Simulation summary

[PET-OMAD-S (machine-learned potential)] rhombohedral AlIn4AsSb4 (R-3m, #166): mean atomic volume = 26 Å³ per atom
[DFT-LDA] orthorhombic NiMnSSe (Pmc21, #26): mean atomic volume = 17 Å³ per atom
[GGA-PBEsol] TiCo (Pm-3m), at 4 GPa: mean atomic volume = 12 Å³ per atom
[MACE-MPA-0 (machine-learned potential)] tetragonal In2Pt8Te (P4/mmm, #123), (001)-plane biaxial strain: -1.5%: mean atomic volume = 17 Å³ per atom
[PET-OMAD-S (machine-learned potential)] GeSi2O6 (C2), +1% uniaxial strain along [001]: mean atomic volume = 13 Å³ per atom
[GGA-PBE] W2MoN3 (P3m1): mean atomic volume = 12 Å³ per atom
[SevenNet-l3i5 (machine-learned potential)] monoclinic Sn3HfO8 (Pm, #6): mean atomic volume = 19 Å³ per atom
[SevenNet-l3i5 (machine-learned potential)] PbSrIr2O6 (P-6m2): mean atomic volume = 14 Å³ per atom
[r²SCAN+rVV10] trigonal MoSnTe4 (P3m1, #156): mean atomic volume = 29 Å³ per atom
[PET-OMAD-S (machine-learned potential)] tetragonal In3PAs2 (I-4m2, #119): mean atomic volume = 27 Å³ per atom
[SevenNet-0+D3(BJ) (machine-learned potential)] trigonal Zn2NCl (P3m1, #156), (0001)-plane biaxial strain: +1%: mean atomic volume = 17 Å³ per atom
[PET-OMat-S (machine-learned potential)] VNbO4 (Cmmm), +3% uniaxial strain along [010]: mean atomic volume = 12 Å³ per atom
[GGA-PBEsol] monoclinic Sr2SeSO6 (Pm, #6): mean atomic volume = 15 Å³ per atom
[MACE-MPA-0 (machine-learned potential)] rhombohedral ZnCoO2 (R-3m, #166), initially C2/m: mean atomic volume = 10 Å³ per atom
[PET-OMAD-S (machine-learned potential)] tetragonal SnZrBa2O6 (P4/mmm, #123), (100)-plane biaxial strain: +1.5%: mean atomic volume = 15 Å³ per atom
[rev-vdW-DF2] alpha-GeSe (Pnma): mean atomic volume = 23 Å³ per atom; vs experimental value: volume = 22.91 Å³/atom (diffraction)